Calculated properties

In5GaSe6 (#8), two-dimensional crystal, 2-layer slab; HSE06@PBE (remark: doubtful); EA: 4.20 eV
WMoGe2Si2(100) (#65), thickness t = 4.7 Å; DFT-PBE; mean nearest-neighbor separation: 2.610 Å; distance between the top and bottom atomic planes of the slab: 3.183 Å; closest atom–atom distance: 2.537 Å
In5GaPAs5 (#156), S_As (site 2 of 5), 1 in every 15 substituted; DFT-PBEsol; calculated E_LUMO − E_HOMO: 0.000 eV
Ni4GeSi3 (Pm), Co substituting for Si (site 1 of 3), 1 in 12; DFT-PBE; unit-cell parameter a: 5.316 Å; lattice parameter b: 3.273 Å; unit cell dimension c: 5.781 Å; ⟨d_NN⟩ (dopant site, 8-fold coordination): 2.513 Å; relative change in volume per atom: -0.171 %
face-centered cubic Rh(111), thickness t = 4.4 Å; vdW-DF-C09; γ_surf: 2.78 J m⁻²
LiH (#225); DFT-PBE; volume per atom: 8.0 Å^3/atom [lab value: volume = 8.16 Å³/atom (diffraction)]
BaLiTeF(100) (#129), thickness t = 8.9 Å; DFT-PBEsol; calculated direct band gap: 2.026 eV
YIn3N4 (#221), neutral V_N (next to 4 In and 2 Y), 32-atom cell, μ_i = μ_i(pure element); DFT (LDA) (remark: doubtful: it includes the strain energy of another functional's geometry); energy of formation: 1.48 eV
Cs2RbI3 (I4/mmm), (110) surface, 7.5 Å film; PBE+D3; EA: 1.40 eV
PdAuCuSn2 (P3m1), (11-20) surface, 8.9 Å film; DFT (r2SCAN); γ_surf: 0.73 J m⁻²
Zr2TiS3Se3 (#146); PBE+D3(BJ); formation energy per atom: -1.41 eV/atom
HfNiSi (F-43m), (110) surface, 10.1 Å film; DFT-PBE (remark: doubtful: it includes the strain energy of another functional's geometry); γ_surf: 2.35 J m⁻²
Ti2ZrN3 (#139), Na_Ti, 1 in every 10 substituted; PET-OMAD-S (machine-learned potential); ΔE_sub: 2.94 eV
c-BP, neutral V_B, P-rich environment, 54 atoms per supercell; DFT-PBEsol; energy of formation: 2.72 eV
TiMo2TaS8 (Pmm2), neutral S-on-Mo antisite (site 1 of 2), 24-atom cell; r²SCAN+D3(BJ); average outward relaxation of the first-neighbor shell around the defect: 0.100 Å; maximum host-atom displacement Δr_max: 0.212 Å
ordered Sb2S1.5Se1.5 (#6), Cl_S (site 5 of 6), 1 in every 12 substituted; SevenNet-0+D3(BJ) (machine-learned potential); ΔE_sub: -0.71 eV
NbGa3(100) (#139), thickness t = 5.7 Å; DFT-PBE; mean nearest-neighbor separation: 2.713 Å; distance between the top and bottom atomic planes of the slab: 3.951 Å; closest atom–atom distance: 2.619 Å
MgSnAs2 (#160), In_Mg, 1 in every 7 substituted; DFT-PBE (remark: doubtful); density of states within about 0.4 eV of the Fermi energy: 0.130 states/eV per atom
Ba2SnTiO6 (#123); rigid-ion Morse (force field); stiffness matrix element C44: 111.7 GPa
Zr2ScRu3P3 (#38); MACE-MPA-0 (machine-learned potential); volume per atom: 15.3 Å^3/atom
HfWO4 (I-4m2), (100) surface, 8.1 Å film; DFT-PBE; mean nearest-neighbor separation: 1.962 Å; distance between the top and bottom atomic planes of the slab: 7.229 Å; closest atom–atom distance: 1.876 Å
CoWP (Pnma); r²SCAN+SOC; density of states within about 0.4 eV of the Fermi energy: 0.574 states/eV per atom
AuInTe2(11-20) (#156), thickness t = 4.5 Å; DFT (LDA); VBM depth below vacuum: 5.29 eV
RbMo3Te3(0001) (#176), thickness t = 6.9 Å; DFT-PBEsol; mean nearest-neighbor separation: 2.785 Å; distance between the top and bottom atomic planes of the slab: 4.780 Å; closest atom–atom distance: 2.446 Å
TaVN2(11-20) (#187), thickness t = 8.6 Å; SevenNet-0 (machine-learned potential); γ_surf: 1.68 J m⁻²
BaSrF2Cl2 (Imma), Se substituting for Cl (9-fold site), 1 in 8; DFT-PBE; calculated width of the largest electronic gap close to E_F: 3.909 eV; calculated E_LUMO − E_HOMO: 0.342 eV
ZrMoN2(11-20) (#187), thickness t = 6.0 Å; DFT (r2SCAN); electron work function: 3.57 eV
TiFeI6 (#146); DFT (LDA) (remark: doubtful); net magnetization: 0.50 μB/atom
HfZr3Si4C8 (Cm); DFT-PBEsol; orientationally averaged effective hole mass (harmonic average): 1.810 m0; formation energy referenced to the Cm phases of HfSiC2 and ZrSiC2: 2.492 meV/atom
ordered Hf0.5Ti0.5O2 (#26), neutral Hf_i, 24-atom cell, μ_i = μ_i(pure element); r²SCAN+rVV10 (remark: doubtful: it includes the strain energy of another functional's geometry); energy of formation: 0.89 eV
InAlN2 (Cm), neutral In vacancy (site 3 of 3), 36-atom cell; DFT (r2SCAN); total spin moment per cell: 3 Bohr magnetons; largest single-site spin moment (m_max): 0.641 Bohr magnetons
ordered W0.5Mo0.5O2 (#8); r²SCAN+D3(BJ) (remark: doubtful); electron effective mass: 0.63 m0